Calculated properties

We ran HSE06 on tetragonal La2Cu2O2TeSe in P4mm, #99 and found that its calculated least direct gap is 2.34 eV, its calculated band gap with spin-orbit coupling is 2.16 eV and its calculated least direct gap with spin-orbit coupling is 2.16 eV.

When rhombohedral La2MgCoO6 in R-3, #148 is calculated with HSE06, the calculated least direct gap is 2.85 eV.

When triclinic CsNa2Cu2Cl6 in P-1, #2 is calculated with HSE06, the calculated least direct gap is 0.41 eV.

We ran HSE06 on Na3Sc2TcO6 in C2/m and found that its calculated least direct gap is 2.19 eV.

When CuAu-ordered CuInS2 is calculated with HSE06, the calculated least direct gap is 1.12 eV and the calculated band gap with spin-orbit coupling is 1.09 eV. In experiments on CuInS2 (I-42d), the band gap is 1.5 eV (optical absorption and thermoreflectance). In experiments on CuInS2 (chalcopyrite, I-42d), the band gap is 1.5 eV (298 K).

When monoclinic Ag3Mg2RuO6 in C2/m, #12 is calculated with HSE06, the calculated least direct gap is 1.93 eV.

We ran HSE06 on monoclinic NaLaSiS4 in P21, #4 and found that its calculated least direct gap is 3.80 eV and its calculated band gap with spin-orbit coupling is 3.72 eV.

When Mg(NH3)(H5BN)2 in P21/c is calculated with HSE06, the calculated least direct gap is 6.70 eV and the calculated band gap with spin-orbit coupling is 6.59 eV.

We ran HSE06 on tetragonal Rb2NiI5 in I4mm, #107 and found that its calculated least direct gap is 0.23 eV.

When orthorhombic Y2W3O12 in Pbcn is calculated with HSE06, the calculated least direct gap is 6.23 eV, the calculated band gap with spin-orbit coupling is 6.16 eV and the calculated least direct gap with spin-orbit coupling is 6.22 eV.

When Rb2SrZn2O4 in C2/m is calculated with HSE06, the calculated least direct gap is 3.32 eV and the calculated band gap with spin-orbit coupling is 3.31 eV.

We ran r2SCAN on SrMoO4 in Cmcm and found that its calculated least direct gap is 4.38 eV.

We ran HSE06 on monoclinic NaGeVSe3 in P21/m, #11 and found that its calculated least direct gap is 0.21 eV.

When orthorhombic Tb2ZrSe5 in Pnma, #62 is calculated with HSE06 (remark: 4f levels left out), the calculated least direct gap is 1.54 eV.

We ran HSE06 on KSrNpBr6 in P-31c and found that its calculated least direct gap is 3.80 eV.

We ran HSE06 on orthorhombic Na2MgSe2 in Ibam, #72 and found that its calculated least direct gap is 3.15 eV and its calculated band gap with spin-orbit coupling is 3.09 eV.

We ran HSE06 on CaAgScSe3 in Cmcm and found that its calculated least direct gap is 1.92 eV and its calculated band gap with spin-orbit coupling is 1.67 eV.

We ran r²SCAN+rVV10 on orthorhombic Ca5Sn2Sb6 in Pbam, #55 and found that its calculated least direct gap is 0.37 eV and its calculated band gap with spin-orbit coupling is 0.14 eV.

We ran HSE06 on RbUSe2 in P63/mmc and found that its calculated least direct gap is 0.75 eV.

We ran HSE06 on monoclinic CdNiCl4 in C2/m, #12 and found that its calculated least direct gap is 4.51 eV.

When orthorhombic Cs2Se in Fdd2, #43 is calculated with r²SCAN+rVV10, the calculated least direct gap is 2.56 eV.

We ran HSE06 on cubic ordered Ga0.25Al0.75As in P-43m, #215 and found that its calculated least direct gap is 2.08 eV, its calculated band gap with spin-orbit coupling is 1.79 eV and its calculated least direct gap with spin-orbit coupling is 1.97 eV. When Ga0.25Al0.75As (alloy, F-43m) is measured, the smallest direct gap is 2.42 eV (300 K, Schottky barrier photoresponse) and the band gap is 2.0 eV (300 K, indirect, Schottky barrier photoresponse).

When monoclinic C7H5CuN6S in P21/c, #14 is calculated with HSE06, the calculated least direct gap is 1.73 eV and the calculated band gap with spin-orbit coupling is 1.67 eV.

When hexagonal La3BeSbS7 in P63, #173 is calculated with HSE06, the calculated least direct gap is 2.15 eV, the calculated band gap with spin-orbit coupling is 2.14 eV and the calculated least direct gap with spin-orbit coupling is 2.14 eV.

When rhombohedral Sr2AgO2F in R-3m, #166 is calculated with HSE06, the calculated least direct gap is 4.48 eV and the calculated band gap with spin-orbit coupling is 3.81 eV.

We ran r2SCAN on LuP5O14 in C2/c and found that its calculated least direct gap is 6.33 eV.

We ran HSE06 on monoclinic RbCO2N5 in Cc, #9 and found that its calculated least direct gap is 4.27 eV and its calculated band gap with spin-orbit coupling is 4.27 eV.

When monoclinic K3Tm2BiSe6 in C2/m, #12 is calculated with r²SCAN+rVV10 (remark: 4f levels left out), the calculated least direct gap is 3.20 eV.

When HgNbBr6 in C2/m is calculated with HSE06, the calculated least direct gap is 2.04 eV.

When monoclinic CeGaTe2 in P21/m, #11 is calculated with HSE06, the calculated least direct gap is 1.58 eV.

When CaIn2Si2O8 in P21/c is calculated with HSE06, the calculated least direct gap is 4.65 eV and the calculated band gap with spin-orbit coupling is 4.64 eV.

We ran r2SCAN on monoclinic La2AgPtO6 in C2/m, #12 and found that its calculated least direct gap is 0.50 eV and its calculated band gap with spin-orbit coupling is 0.35 eV.